Computed values

When hexagonal lanthanum cobalt telluride La<sub>2</sub>Co<sub>2</sub>Te (P6<sub>3</sub>/mmc) is calculated with DFT (r2SCAN) (remark: the magnetic order is undecided), the max. atomic moment is 1.75 Bohr magnetons, the saturation magnetic polarisation J<sub>s</sub> is 0.21 T, the magnitude of the spin polarisation of the Fermi-level density of states is 26 % and the lowest energy among non-FM spin configurations, referenced to FM is 1 meV per magnetic atom.

We ran hybrid DFT (HSE06) on hexagonal BaZnCO<sub>3</sub>F<sub>2</sub> (P6<sub>3</sub>/m) and found that its formation energy per atom is -2.47 eV/atom.

We ran hybrid DFT (HSE06) on Tl4OTe (P21/m) and found that its calculated bandgap is 0.18 eV.

When triclinic In<sub>2</sub>SiS<sub>3</sub> (P-1) is calculated with G0W0 with spin-orbit coupling, the calculated bandgap is 2.39 eV.

When the tetragonal titanium tantalum germanide TiTaGe(001) surface (P4/nmm) is calculated with DFT (r2SCAN), the surface energy σ is 1.84 J m⁻².

We ran hybrid DFT (HSE06) on orthorhombic BeGeN<sub>2</sub> (Pmc2<sub>1</sub>) and found that its calculated bandgap is 4.86 eV. Experiment gives BeGeN2 (Pmc21) a band gap of 4.9 eV (powder, diffuse reflectance).

We ran DFT (r2SCAN) on monoclinic ordered Mg<sub>1.5</sub>Zn<sub>0.5</sub>Ag<sub>3</sub> (P2<sub>1</sub>/m) and found that its modulus of elasticity in shear is 24 GPa and its modulus of elasticity is 65 GPa.

When a neutral O vacancy in CuZnPdO4 (Imma) is calculated with DFT (r2SCAN), the vacancy-induced change in total magnetic moment is 0.00 Bohr magnetons.

When tetragonal nickel indium arsenide Ni<sub>6</sub>InAs (P4/mmm) is calculated with DFT (r2SCAN) (remark: the magnetic order is undecided), the max. atomic moment is 0.10 Bohr magnetons, the saturation magnetic polarisation J<sub>s</sub> is 0.04 T, the magnitude of the spin polarisation of the Fermi-level density of states is 42 % and the lowest energy among non-FM spin configurations, referenced to FM is 0.0 meV per magnetic atom.

We ran G0W0@r2SCAN (with r2SCAN's spin-orbit coupling added) on kesterite SnZnAg<sub>2</sub>Te<sub>4</sub> and found that its smallest direct bandgap in single-shot GW (G₀W₀) with spin–orbit effects is 0.69 eV and its calculated G0W0+SOC direct–fundamental gap difference is 0.00 eV.

When tetragonal intermetallic YNi<sub>4</sub>In<sub>6</sub> (I-42m) is calculated with DFT (r2SCAN), the cell volume per atom is 19.0 Å³ per atom.

We ran DFT (r2SCAN) on hexagonal nickel arsenide Ni<sub>2</sub>As (P-62m) and found that its modulus of elasticity in shear is 27 GPa and its modulus of elasticity is 77 GPa.

We ran r2SCAN+U+rVV10 on monoclinic lithium nickel oxide Li<sub>2</sub>NiO<sub>3</sub> (C2/m) and found that its formation energy per atom is -1.60 eV/atom.

We ran DFT (PBEsol) on tetragonal intermetallic SrAg<sub>2</sub>Au (I4/mmm) and found that its cell volume per atom is 21.0 Å³ per atom.

We ran DFT (r2SCAN) on monoclinic Ge<sub>2</sub>OsSi<sub>21</sub>O<sub>48</sub> (C2) and found that its magnetization M is 0.03 μ_B/atom.

We ran r2SCAN+U on monoclinic V<sub>4</sub>Nb<sub>4</sub>CaBa<sub>7</sub>O<sub>24</sub> (Cm) and found that its magnetization M is 0.00 μ_B/atom.